{"compound": "Hg₂Zn₂STe₃", "space_group": "Pm", "method": "Stillinger-Weber (force field)", "volume per atom [Å^3/atom]": 28.3}
{"compound": "silver copper titanium telluride Ag₂Cu₂TiTe₄", "space_group": "I-42m", "system": "+1.5% biaxial strain in (001), no Poisson relaxation", "method": "PET-MAD-S 1.6 (machine-learned potential)", "E_strained − E_unstrained [meV atom⁻¹]": 3.540, "mean biaxial stress (tension positive) [GPa]": 1.365}
{"compound": "cesium rubidium nickel oxide CsRbNiO₂", "space_group": "Cmcm", "method": "PET-OMat-S (machine-learned potential)", "volume per atom [Å^3/atom]": 25.5}
{"compound": "Ti₃VC₃N", "space_group": "R3m", "method": "PET-OMat-S (machine-learned potential)", "volume per atom [Å^3/atom]": 9.7}
{"compound": "titanium trialuminide", "space_group": "P6₃/mmc", "method": "PBEsol+SOC", "D(E) averaged from about 0.4 eV below to about 0.4 eV above E_F [states/eV per atom]": 0.590}
{"compound": "copper scandium oxide CuSc₂O", "space_group": "R3m", "system": "+3% biaxial strain in (0001), no Poisson relaxation", "method": "HSE", "D(E) averaged from about 0.2 eV below to about 0.2 eV above E_F [states/eV per atom]": 0.543, "average electron speed at the Fermi level [10⁵ m/s]": 2.806, "E_strained − E_unstrained [meV atom⁻¹]": 20.63, "mean biaxial stress (tension positive) [GPa]": 6.948}
{"compound": "yttrium scandium gallium nitride YSc₆GaN₈", "space_group": "Cmmm", "method": "evGW0@r²SCAN", "computed band gap E_g [eV]": 1.27}
{"compound": "ordered Zr₀.₅Ti₀.₅Te₂", "space_group": "P2/m", "system": "+1.8% [010]/[100] shear strain", "method": "HSE06+D3(BJ)", "E_strained − E_unstrained [meV atom⁻¹]": 0.904, "σ_shear [GPa]": 0.594}
{"compound": "Y3Zn2In", "space_group": "P4/mmm", "method": "SevenNet-0 (machine-learned potential)", "bulk modulus K [GPa]": 62}
{"compound": "PdSi2", "space_group": "Pnnm", "method": "GGA-PBEsol", "bulk modulus K [GPa]": 146}
{"compound": "RbLiTeBr₆", "space_group": "P312", "system": "at the lattice parameters of RbLiTeCl₆", "method": "r²SCAN", "remark": "without LO-TO splitting", "highest-frequency Γ mode without LO–TO splitting [cm⁻¹]": 311}
{"compound": "tungsten ruthenium nitride WRu₃N₄", "space_group": "P3m1", "method": "PET-OMat-S (machine-learned potential)", "remark": "without LO-TO splitting", "highest-frequency Γ mode without LO–TO splitting [cm⁻¹]": 780}
{"compound": "molybdenum hydride Mo₂H", "space_group": "C2/m", "method": "N12", "volume per atom [Å^3/atom]": 11.1}
{"compound": "Zr2CoSi2", "space_group": "Immm", "method": "MACE-MPA-0 (machine-learned potential)", "formation energy from the elements [eV/atom]": -0.87}
{"compound": "K₂PBr₅", "space_group": "I4mm", "method": "DFT-LDA", "formation energy from the elements [eV/atom]": -1.30}
{"compound": "B1 scandium nitride", "system": "+3% biaxial strain in (110), no Poisson relaxation", "method": "HSE", "remark": "without LO-TO splitting", "highest-frequency Γ mode without LO–TO splitting [cm⁻¹]": 267, "experiment": "ScN (Fm-3m): highest zone-centre phonon = 340.7 cm⁻¹ (film, spectroscopic ellipsometry)"}